Task: estimate the HSE06 hybrid DFT result for Fe substituting for Mg in MgAl2O4 (I41/amd) (1 in 4).
Answer: computed width of the largest electronic gap close to EF 3.730 eV, computed energy of the lowest unoccupied state relative to the highest occupied state 3.730 eV, net spin magnetic moment per cell 4 μB and highest spin magnetic moment among all atomic sites 3.627 μB

Q: What does r2SCAN0+SOC give for Cd8SSeTe6 (Cm)?
A: The computed width of the largest electronic gap close to EF is 1.710 eV and the computed energy of the lowest unoccupied state relative to the highest occupied state is 1.710 eV.

Q: What does AM05 give for neutral cadmium on the tellurium site (CdTe) (next to 4 Cd) in trigonal ZnCd3S2Te2 (P3m1) (periodic cell with 32 atoms)?
A: The computed width of the largest electronic gap close to EF is 0.386 eV and the computed energy of the lowest unoccupied state relative to the highest occupied state is 0.000 eV.

Q: What does r2SCAN+rVV10 give for tetragonal SnMnTl2Te4 (I-42m) (remark: not the ground state)?
A: The computed width of the largest electronic gap close to EF is 0.554 eV and the computed energy of the lowest unoccupied state relative to the highest occupied state is 0.554 eV.

Q: What does HSE06 hybrid DFT give for Cd substituting for Zn in Zn2Si3O8 (C2/m) (1 in 6)?
A: The computed width of the largest electronic gap close to EF is 4.966 eV and the computed energy of the lowest unoccupied state relative to the highest occupied state is 4.966 eV.

Task: estimate the HSE06 hybrid DFT result for a germanium atom occupying a gallium lattice site (GeGa) (site 1 of 2) in tetragonal AlGaSb2 (P-4m2) (1-in-6 replacement).
Answer: computed width of the largest electronic gap close to EF 0.582 eV and computed energy of the lowest unoccupied state relative to the highest occupied state 0.000 eV

Q: What does DFT (PBEsol) give for a neutral missing selenium atom (VSe) in cubic ZnCd3Se4 (P-43m) (periodic cell with 32 atoms)?
A: The computed width of the largest electronic gap close to EF is 1.356 eV and the computed energy of the lowest unoccupied state relative to the highest occupied state is 1.356 eV.

Task: estimate the r2SCAN+D3(BJ)-ATM result for a selenium atom occupying a chlorine lattice site (SeCl) (site 2 of 3) in triclinic RbCl3 (P-1) (1-in-18 replacement).
Answer: computed width of the largest electronic gap close to EF 0.921 eV and computed energy of the lowest unoccupied state relative to the highest occupied state 0.921 eV

Task: estimate the DD-RSH-CAM result for monoclinic ZrSnBr6 (C2/m).
Answer: computed width of the largest electronic gap close to EF 3.141 eV and computed energy of the lowest unoccupied state relative to the highest occupied state 3.141 eV

Q: What does HSE06 hybrid DFT give for a neutral missing lithium atom (VLi) in cubic AlIrNbLi (F-43m) (periodic cell with 32 atoms)?
A: The computed width of the largest electronic gap close to EF is 0.611 eV and the computed energy of the lowest unoccupied state relative to the highest occupied state is 0.000 eV.

Task: estimate the HSE06 hybrid DFT result for trigonal Al4Ga2AsSb5 (P3m1).
Answer: computed width of the largest electronic gap close to EF 0.897 eV and computed energy of the lowest unoccupied state relative to the highest occupied state 0.897 eV

Task: estimate the r2SCAN+rVV10 result for a strontium atom occupying a lanthanum lattice site (SrLa) in rhombohedral SnLa2I2 (R-3m) (1-in-14 replacement).
Answer: computed width of the largest electronic gap close to EF 0.397 eV and computed energy of the lowest unoccupied state relative to the highest occupied state 0.000 eV

Task: estimate the TASK result for orthorhombic Zn3CdO4 (Pmn21).
Answer: computed width of the largest electronic gap close to EF 1.616 eV and computed energy of the lowest unoccupied state relative to the highest occupied state 1.616 eV
Measurements on Zn3CdO4 (alloy, P63mc) find a band gap of 2.46 eV (film, near-band-edge luminescence).

Task: estimate the r2SCAN0+SOC result for thortveitite-type indium digermanate (C2/m).
Answer: computed width of the largest electronic gap close to EF 5.185 eV and computed energy of the lowest unoccupied state relative to the highest occupied state 5.185 eV
Measurements on In2Ge2O7 (C2/m) find a band gap of 4.43 eV.

Task: estimate the r2SCANh result for an antimony atom occupying a sulfur lattice site (SbS) in tetragonal Ga2S2Te (I41md) (1-in-12 replacement) (remark: doubtful: a missing or small moment may come from starting with too little spin, or none).
Answer: computed width of the largest electronic gap close to EF 1.925 eV, net spin magnetic moment per cell 0.000 μB and highest spin magnetic moment among all atomic sites 0.000 μB

Q: What does DFT (PBEsol) give for an yttrium atom occupying a lanthanum lattice site (YLa) in rhombohedral potassium lanthanum sulfide (KLaS2) (R-3m) (1-in-7 replacement)?
A: The computed width of the largest electronic gap close to EF is 2.487 eV and the computed energy of the lowest unoccupied state relative to the highest occupied state is 2.487 eV.
Measurements on KLaS2 (R-3m) find a band gap of 3.82 eV (doped, band edge in photoluminescence excitation).